First-principles data

At the r2SCAN level, the (100) surface of Ru2PSb (Pmn21) (7.9 Å film) shows a calculated band gap of 0.00 eV.
According to LAK, a sheet of TiSn4S10 (C2/m) (1 layer) has a calculated band gap of 1.24 eV.
At the PBE level, AlSc2N3 (I4/mmm) shows a calculated band gap of 0.32 eV.
At the LDA level, NaBaIn2GaP4 (P-42m) shows a calculated band gap of 0.00 eV.
As measured, bulk Nb2CS2 (MXene) has a band gap of 0 eV (a metal, no gap). At the rSCAN level, a sheet of 1T-Nb2CS2 (P-3m1) (3 layers) shows a calculated band gap of 0.00 eV.
According to MS2, a (010)-oriented surface of ordered Sn0.25Ge0.75Te (Cm) (6.3 Å film) has a calculated band gap of 0.33 eV.
At the PBEsol level, a (010)-oriented surface of WZrSi2 (Pmc21) (10.0 Å film) shows a calculated band gap of 0.00 eV.
According to GW (G₀W₀@PBE), ordered Al0.25Ga0.75P (P-43m) has a calculated band gap of 2.06 eV.
At the r2SCAN level, GeSiSO3 (P1) shows a calculated band gap of 4.20 eV.
At the rev-vdW-DF2 level, a sheet of MgSn3O4 (Pmm2) (1 layer) shows a calculated band gap of 2.57 eV.
At the LAK level, ordered CdS0.5Se0.5 (Pmn21) shows a calculated band gap of 1.51 eV.
At the PBE+D3(BJ) level, the (001) surface of KSbO2 (C2/c) (11.5 Å film) shows a calculated band gap of 1.85 eV.
According to PBEsol+D3(BJ), the (100) surface of Al3As2Sb (Imm2) (8.3 Å film) has a calculated band gap of 0.99 eV.
According to HSE06, a (11-20)-oriented surface of GaAlNP (P3m1) (5.2 Å film) has a calculated band gap of 2.16 eV.
In the lab, bulk GeBiSbTe4 (trigonal, R-3m) shows a band gap of 0.2 eV. At the rev-vdW-DF2 level, a sheet of GeBiSbTe4 (R3m) (2 layers) shows a calculated band gap of 0.46 eV.
According to LDA, an atomically thin sheet of ordered W0.5Mo0.5Se1.5S0.5 has a calculated band gap of 1.64 eV.
At the PBE+D3(BJ) level, an atomically thin sheet of ordered AlSe0.5S0.5 (P3m1) (2 layers) shows a calculated band gap of 1.75 eV.
According to AM05, a (100)-oriented surface of YAlSi (Cmcm) (6.0 Å film) has a calculated band gap of 0.00 eV.
In experiments on bulk FeSi (P213), the band gap is 0.06 eV (electrical transport). According to PBEsol, a (001)-oriented surface of epsilon-iron monosilicide (8.8 Å film) (remark: doubtful) has a calculated band gap of 0.00 eV.
According to mBJ, ordered LiTa0.5Nb0.5O3 (C2) has a calculated band gap of 4.78 eV.
At the PBE level, the (010) surface of NbWMo (Fmm2) (9.1 Å film) shows a calculated band gap of 0.00 eV.
In the lab, Si0.5Ge0.5 (alloy, amorphous) shows an optical gap of 1.45 eV (film, hydrogenated a-Si,Ge:H, about 50 at.% Ge, glow discharge, Tauc plot). At the HSE06@PBE level, a (10-10)-oriented surface of wurtzite Si0.5Ge0.5 (P63mc) (10.1 Å film, hydrogen-capped) shows a calculated band gap of 1.47 eV.
At the r²SCAN+D3(BJ) level, an atomically thin sheet of ordered In0.5Ga0.5Se (P3m1) (2 layers) shows a calculated band gap of 1.45 eV.
At the HSE06@PBE level, a (100)-oriented surface of ordered Sn0.5Si0.5O2 (P-421m) (6.7 Å film) shows a calculated band gap of 3.65 eV.
According to r2SCAN, ordered In0.5Ga0.5AlO3 (R3) has a calculated band gap of 3.92 eV.
According to PBE0@PBE, Li3Cl2I (I4/mmm) has a calculated band gap of 6.30 eV.
At the PBE+D2 level, an atomically thin sheet of CuHFCl (R3m) (2 layers) shows a calculated band gap of 0.00 eV.
According to HSE06@PBE, SrAu2O4 (I41/a) has a calculated band gap of 3.31 eV.
As measured, SiO2 (amorphous, fused silica) has a band gap of 9.0 eV (298 K). According to PBE+rVV10L, α-cristobalite silica has a calculated band gap of 5.40 eV.
At the HSE06 level, a (010)-oriented surface of YSc2AlN4 (Cm) (6.3 Å film) shows a calculated band gap of 2.47 eV.
At the PBE+D4 level, a (11-20)-oriented surface of calcium nitride bromide (R-3m) (5.5 Å film) shows a calculated band gap of 0.58 eV.
Experiment gives W0.5Mo0.5SSe (alloy, P63/mmc) an optical gap of 1.74 eV (nanostructure, UV-Vis absorbance). According to HSE06@PBE, an atomically thin sheet of ordered W0.5Mo0.5SSe (Cm) (1 layer) has a calculated band gap of 2.28 eV.